When Al3Ta3N8 in R-3m is calculated with DFT (PBE), the lattice constant a is 6.024 Å and the lattice constant c is 14.77 Å. When the RbBSe3 (001) surface in P2_1/c, No. 14 (5.9 Å thick) is calculated with HSE06@PBE, the computed band gap is 2.6 eV. We ran DFT-LDA on the CoNiGeSi (010) surface in Pmc2_1, No. 26 (17.2 Å thick) and found that its density of states within about 0.2 eV of the Fermi level is 0.349 states/eV per atom. When InTe-II is calculated with RPBE, the density of states within about 0.2 eV of the Fermi level is 0.501 states/eV per atom. In the lab, MoSSe (P3m1) shows an optical gap of 1.78 eV (film, 1 layer, 0 K, photoluminescence of the neutral exciton). We ran LAK on MoSSe in P6_3mc, No. 186 and found that its computed widest gap near the Fermi level is 0.868 eV and its computed gap between filled and empty levels is 0.868 eV. We ran DFT (PBEsol) on the (010) surface of FeNiSi2 in Pmn21 (10.6 Å film) (remark: doubtful) and found that its work function is 5.0 eV. When a neutral Ge antisite on the Si site (site 9 of 9) in Si9Ge3N16 in P1, No. 1 (periodic cell with 28 atoms) is calculated with PBE0@PBE, the computed widest gap near the Fermi level is 5.943 eV and the computed gap between filled and empty levels is 5.943 eV. We ran revPBE on a W substitutional on Ta in Li2TaNbO6 in R3, No. 146 (1-in-4 replacement) (remark: doubtful: it includes the strain energy of another functional's geometry) and found that its substitution energy is 3.2 eV.